Calculated properties

Compound	Symmetry	System	Functional	Remark	Magnetic moment [μB per atom]	measured
magnetite (Fe3O4)	No. 227	+2.4% biaxial strain in the (001) plane	LDA	not the ground state	1.90	unstrained Fe3O4 (magnetite, Fd-3m): saturation moment per atom = 0.57 μB (approximate value)
Cs3Fe2O4	No. 63	-	PBE+U	-	0.78	-
Fe3Pt2Co3	P-4m2	-0.5% biaxial strain in the (001) plane	GGA-PBEsol	-	1.74	-
B20 MnSi	No. 198	-0.5% biaxial strain in the (001) plane	LDA	-	0.38	unstrained MnSi (P213): saturation moment per atom = 0.2 μB (below Curie temperature)
Cr2AlNbSe6	No. 146	-	GGA-PBE	-	0.40	-
Fe3CoPt3Ni5	Pmm2	-2.25% biaxial strain in the (001) plane	r²SCAN	-	1.37	-
Fe5Ni	No. 65	-	GGA-PBEsol	-	1.92	-
Mg3CdCo2Te6	No. 6	-	GGA-PBE	-	0.44	-
Co2PdPtCu4	No. 99	at 10 GPa	GGA-PBE	-	0.46	-
CrAsSe4	-	sheet, -3% biaxial strain in its plane	GGA-PBEsol	-	0.33	-
Ba6Y2Co4O15	No. 5	-	r²SCAN	-	0.00	-
NaLiV2Se4	No. 10	-	GGA-PBEsol	-	0.50	-
Fe5Si3	No. 193	+2% biaxial strain in the (0001) plane, other dimensions held	PW91	-	0.97	unstrained Fe5Si3 (D8_8 (Mn5Si3 type), P63/mcm): saturation moment per atom = 0.606 μB (0 K)
CoMnO2	No. 166	-	GGA-PBE	-	0.50	-
hedenbergite (CaFeSi2O6)	-	-1.5% uniaxial strain along [001]	r²SCAN	-	0.40	-
NiFe	No. 166	-	PW91	-	1.62	Fe0.5Ni0.5 (alloy, Fm-3m): saturation moment per atom = 1.65 μB (magnetisation)
Bi2RuFeO6	R3	-	revTPSS	-	0.40	-
CoPdNi	P3m1	-1% biaxial strain in the (11-20) plane	GGA-PBE	-	0.93	-
Ba2TiRuO6	No. 225	started as I4/m	GGA-PBEsol	doubtful	0.20	-
MnB4	Pnnm	spins alternating (110) planes	GGA-PBE	-	0.00	-
Ca2ZrVS6	No. 164	-	optB86b-vdW	-	0.05	-
HfVTi2O8	No. 35	+1% biaxial strain in the (100) plane, other dimensions held	LAK	-	0.08	-
CdCoO3	Pm-3m	-	PW91	doubtful	0.49	-
MnFe5Ni6	No. 123	-3% biaxial strain in the (001) plane, other dimensions held	GGA-PBEsol	-	1.31	-